Within HSEsol, AgLi2IrH6 (P-3m1) (+1% (0001) biaxial strain) is found to have a theoretical band gap of 3.00 eV. Within mTASK, AsI2 (P-1) is found to have a theoretical band gap of 1.87 eV. Mg2HfPb (P4/mmm) was studied in HISS, where its theoretical band gap equals 0.00 eV. In4NAs2Sb (R3m) (-3% strain along the [0001] axis, no transverse cell relaxation) was studied in DFT (PBEsol), where its theoretical band gap equals 0.00 eV. Within GW (G0W0 from r2SCAN), W2Mo2Se3Te5 (Cm) (at a pressure of 4 GPa) is found to have a theoretical band gap of 0.89 eV. Within rev-vdW-DF2, C11H24Cl6Ga2Te2 (P-1) is found to have a theoretical band gap of 3.85 eV. Within hybrid DFT (HSE06), BaHfNb2O8 (P-3m1) is found to have a theoretical band gap of 5.96 eV. Within GW (G0W0 from PBEsol), anatase-type zirconia is found to have a theoretical band gap of 5.74 eV. In the lab, ZrO2 (P21/c) shows a band gap of 5.5 eV. Within DFT (PBEsol), Si5GeSn4 (R3m) (-0.5% (10-10) biaxial strain) is found to have a theoretical band gap of 0.00 eV. Within r2SCAN+D3(BJ), C10H10Cl2CdN6O2 (P-1) (+2.4% equibiaxial strain in (001), other strain components zero) is found to have a theoretical band gap of 2.84 eV. Within r2SCAN+SOC, Rh6PdCu (C2/m) (+1.5% (001) biaxial strain) is found to have a theoretical band gap of 0.00 eV. Within rVV10, face-centered cubic xenon is found to have a theoretical band gap of 5.74 eV. Experiment gives it a band gap of 9.3 eV (fcc). Mg3MnO4 (Pmmm) was studied in DFT (r2SCAN), where its theoretical band gap equals 2.49 eV. Within r2SCAN-L, rocksalt vanadium nitride (Fm-3m) (at a pressure of 8 GPa) is found to have a theoretical band gap of 0.00 eV. Experiment gives VN (NaCl type, Fm-3m) at ambient pressure a band gap of 0 eV (a metal, no gap). Within GW (G0W0 from r2SCAN), Li5HCl4 (I4/mmm) is found to have a theoretical band gap of 7.38 eV. Within DFT (r2SCAN), B8P6SbAs (Amm2) (-3.6% uniaxial strain along [001], other dimensions held) is found to have a theoretical band gap of 0.81 eV.